{"compound": "monoclinic Zr(CN2)2", "space_group": "C2/m, monoclinic", "method": "DFT-HSE06", "theoretical E_gap [eV]": 3.02}
{"compound": "tetragonal PbCrO4", "space_group": "I41/amd, tetragonal", "method": "DFT-HSE06", "theoretical E_gap [eV]": 2.68, "experiment": "PbCrO4 (monazite, monoclinic P21/n, P21/c): band gap 2.3 eV (optical absorption)"}
{"compound": "GeI2", "space_group": "R-3m", "method": "DD-r²SCANH with spin-orbit coupling", "theoretical E_gap [eV]": 2.77, "experiment": "GeI2 (P-3m1): band gap 2.59 eV (optical measurement)"}
{"compound": "NaCa3Be2Si2S2", "space_group": "R-3m", "method": "DFT-r2SCAN", "theoretical E_gap [eV]": 0.00}